First-principles data

A sheet of WTe2 (Pmn21) (1 layer) was studied in DFT-r2SCAN, where its work function Φ equals 4.61 eV. Experimentally, WTe2 (Pmn21) has a work function of 4.9 eV ((001) face, laser ARPES). A (11-20)-oriented surface of calcium vanadium arsenide CaV2As2 (P-3m1) (7.9 Å thick) was studied in PET-OMat-S (machine-learned potential), where its surface energy per unit area equals 1.04 J m-2. Nb2W2SSe7 (P3m1) was studied in DFT-PBE, where its DOS near EF (about ±0.4 eV) equals 0.388 states/eV per atom. Within DFT-PBE, Ti2Ni2GePt (Pmn21) is found to have a density ρ of 9.111 g/cm^3, an average distance from each atom to its closest neighbor of 2.481 Å, an a-axis lattice constant of 3.595 Å, a lattice parameter b of 6.597 Å, a cell length c of 7.391 Å and an average distance between Pt and its 9 nearest neighbours of 2.603 Å. Within DFT-PBEsol, rock-salt InN (Fm-3m) is found to have an ω_max(Γ) of the simulation cell of 479.1 cm^-1. Within r2SCAN+D3(BJ)-ATM, a 2D slab of niobium molybdenum rhenium sulfide NbMoReS6 (Cm) (3 layers thick) is found to have an effective mass of electrons of 0.68 m_0. A (100)-oriented surface of ordered Ga0.2Al0.8P (Imm2) (7.7 Å thick) was studied in DFT-r2SCAN (remark: doubtful: it includes the strain energy of another functional's geometry), where its surface energy per unit area equals 1.01 J m-2. orthorhombic NiGe (Pnma) was studied in revPBE, where its DOS near EF (about ±0.2 eV) equals 0.297 states/eV per atom. Within DFT (LDA), a (001)-oriented film of potassium fluoride (KF) (roughly 14 Å in thickness, outermost K sites occupied by Rb) is found to have a calculated energy band gap of 4.94 eV. Within optB88-vdW, a (11-20)-oriented surface of zirconium niobium carbide ZrNbC2 (R-3m) (8.0 Å thick) is found to have a work function Φ of 3.81 eV. A (0001) film of Pb (about 15 Å thick, with Sb for the outermost Pb) was studied in DFT-PBE, where its DOS near EF (about ±0.2 eV) equals 0.628 states/eV per atom. Within PBE0@PBE, the (110) surface of zinc-blende GaP (F-43m) (9.6 Å film) is found to have a calculated minimum direct band gap of 3.043 eV. As measured, bulk GaP (zincblende, F-43m) has a smallest direct gap of 2.78 eV (300 K).